{"compound": "LiCaBi", "space_group": "Pnma", "system": "(100) surface, 11.5 Å film", "method": "r²SCAN+D3(BJ)-ATM", "ionization potential [eV]": 3.5}
{"compound": "LaRhP", "space_group": "P6_3/mmc", "method": "r²SCAN", "DOS near E_F (about ±0.2 eV) [states/eV per atom]": 0.838}
{"compound": "Ni3GeTe2", "space_group": "P6_3/mmc", "system": "sheet, layer count 2", "method": "rVV10", "cleavage energy E_cl [J/m²]": 0.6}
{"compound": "Ti2NbMoSe8", "space_group": "P1", "system": "antimony-on-selenium substitution (Sb_Se) (site 1 of 4), 1 out of 32", "method": "r²SCAN+D3(BJ)", "DOS near E_F (about ±0.4 eV) [states/eV per atom]": 0.496}
{"compound": "WMo", "system": "(111) film, ~7 Å thick, outermost W replaced by Ta", "method": "PBEsol+DMFT", "largest screened d-shell local moment in the paramagnetic phase [μ_B]": 0.036, "largest unscreened (instantaneous) d-shell local moment [μ_B]": 1.746, "mass enhancement factor": 1.047}
{"compound": "Zr4Sn4Fe2CoNi", "space_group": "P4", "method": "mBEEF", "DOS near E_F (about ±0.4 eV) [states/eV per atom]": 0.659, "spin polarisation near the Fermi level [%]": -16.68, "maximum spin magnetic moment on a single atom [μ_B]": 2.032}
{"compound": "UOs3B2", "space_group": "P6/mmm", "method": "PBEsol", "remark": "doubtful", "DOS near E_F (about ±0.4 eV) [states/eV per atom]": 0.788}
{"compound": "NbSn2S6", "space_group": "R-3", "method": "r²SCAN", "remark": "doubtful: it includes the strain energy of another functional's geometry", "formation energy [eV atom⁻¹]": -0.7}
{"compound": "Fe2Au4Pd3", "space_group": "C2/m", "method": "PBEsol+DMFT", "largest screened d-shell local moment in the paramagnetic phase [μ_B]": 2.875, "largest unscreened (instantaneous) d-shell local moment [μ_B]": 2.965}
{"compound": "CsCuZnSe2", "space_group": "Cmme", "system": "neutral interstitial copper (Cu_i), 30-site supercell, all Δμ = 0 relative to the elemental phases", "method": "LDA", "remark": "doubtful: it includes the strain energy of another functional's geometry", "defect formation enthalpy ΔH_f [eV]": 1.4}
{"compound": "montroydite (mercuric oxide)", "method": "rev-vdW-DF2", "photon energy at which the absorption coefficient reaches 10 μm⁻¹ [eV]": 2.455, "reflectance (589 nm) [%]": 23.87, "n at 589 nm": 2.885, "k (589 nm)": 0.258, "n at 193 nm": 2.059, "k (193 nm)": 1.195, "expt.": "refractive index 2.37 (yellow)"}
{"compound": "Ag3AuSe2", "space_group": "R32", "system": "cadmium-on-silver substitution (Cd_Ag), 1 out of 12", "method": "HSE06", "remark": "doubtful: it includes the strain energy of another functional's geometry", "substitutional energy [eV]": 0.3}
{"compound": "In2S2Se", "space_group": "C2/c", "system": "Hg substituting for In, 1 in 12", "method": "r²SCAN", "substitutional energy [eV]": 2.5}
{"compound": "CuHg2InS4", "space_group": "Pmn2_1", "system": "zinc-on-copper substitution (Zn_Cu), 1 out of 4", "method": "PET-OMat-S (machine-learned potential)", "substitutional energy [eV]": -0.7}
{"compound": "A15 Ta3Sn", "method": "BEEF-vdW", "DOS near E_F (about ±0.4 eV) [states/eV per atom]": 0.981}
{"compound": "SrAu6Ge", "space_group": "R-3m", "method": "r²SCAN", "calculated band gap [eV]": 0.0}
{"compound": "La4Ag3Sn", "space_group": "I4/mmm", "method": "LDA", "DOS near E_F (about ±0.2 eV) [states/eV per atom]": 1.167}
{"compound": "IrSn", "space_group": "P-3m1", "system": "aluminum-on-tin substitution (Al_Sn), 1 out of 18", "method": "PBEsol", "substitutional energy [eV]": -0.1}
{"compound": "ZrIrAlGa", "space_group": "Cmc21", "method": "PBEsol", "DOS near E_F (about ±0.4 eV) [states/eV per atom]": 0.500, "mixing energy relative to ZrIrGa2 and ZrIrAl2 in the Cmcm structure [meV/atom]": -0.945}
{"compound": "four-layer hexagonal barium ruthenate", "system": "cesium-on-barium substitution (Cs_Ba) (site 1 of 2), 1 out of 8", "method": "PET-MAD-S 1.6 (machine-learned potential)", "substitutional energy [eV]": 3.8}
{"compound": "TiS2I2", "system": "sheet", "method": "HSE06", "ionization potential [eV]": 6.4}
{"compound": "NbGe2 (niobium digermanide)", "space_group": "P3_212", "system": "bismuth-on-germanium substitution (Bi_Ge), 1 out of 18", "method": "AM05", "DOS near E_F (about ±0.4 eV) [states/eV per atom]": 0.374}
{"compound": "InGa2P3", "space_group": "P2", "system": "sulfur-on-phosphorus substitution (S_P) (next to 3 Ga and 1 In), 1 out of 12", "method": "r²SCAN+D3(BJ)-ATM", "calculated largest gap near E_F [eV]": 1.282, "calculated E_LUMO − E_HOMO [eV]": 0.000}
{"compound": "Ti4AlGeN2", "space_group": "P-6m2", "system": "(11-20) surface, 7.4 Å film", "method": "HSE06", "calculated band gap [eV]": 0.0}
{"compound": "HfTaSe2Te2", "space_group": "P2/m", "method": "HSE06+D3(BJ)", "DOS near E_F (about ±0.4 eV) [states/eV per atom]": 0.339}
{"compound": "(110) Nb3CN2 surface", "space_group": "P2_1", "system": "8.8 Å thin film", "method": "HSE06", "remark": "doubtful: it includes the strain energy of another functional's geometry", "surface energy [J/m²]": 2.9}
{"compound": "(010) orthorhombic-II hafnium oxide surface", "system": "4.9 Å thin film", "method": "HSE06", "calculated smallest direct gap [eV]": 6.365, "expt.": "bulk HfO2 (monoclinic, P21/c): smallest direct gap 5.61 eV (powder, 300 K, diffuse reflectance)"}
{"compound": "Al5PAs2Sb2", "space_group": "R3m", "system": "neutral copper interstitial (Cu_i), 40-site supercell, all Δμ = 0 relative to the elemental phases", "method": "r²SCAN", "defect formation enthalpy ΔH_f [eV]": 1.6}
{"compound": "CsIO3", "space_group": "Pmn21", "system": "(100) surface, 13.1 Å film", "method": "PBEsol", "ionization potential [eV]": 6.2}
{"compound": "NbW3Se4Te4", "space_group": "P3m1", "system": "neutral tungsten on the selenium site (W_Se) (site 2 of 4), 36-site supercell, all Δμ = 0 relative to the elemental phases", "method": "BEEF-vdW", "remark": "doubtful: it includes the strain energy of another functional's geometry", "defect formation enthalpy ΔH_f [eV]": 4.9}
{"compound": "(110) InGaBi2 surface", "space_group": "C2/m", "system": "12.8 Å thin film", "method": "HSE06", "remark": "doubtful", "DOS near E_F (about ±0.2 eV) [states/eV per atom]": 0.335}
{"compound": "Hf3S4Te2", "space_group": "P-3m1", "system": "neutral tellurium vacancy (V_Te), simulation box of 36 atoms", "method": "HSE06+D3(BJ)", "DOS near E_F (about ±0.4 eV) [states/eV per atom]": 0.177}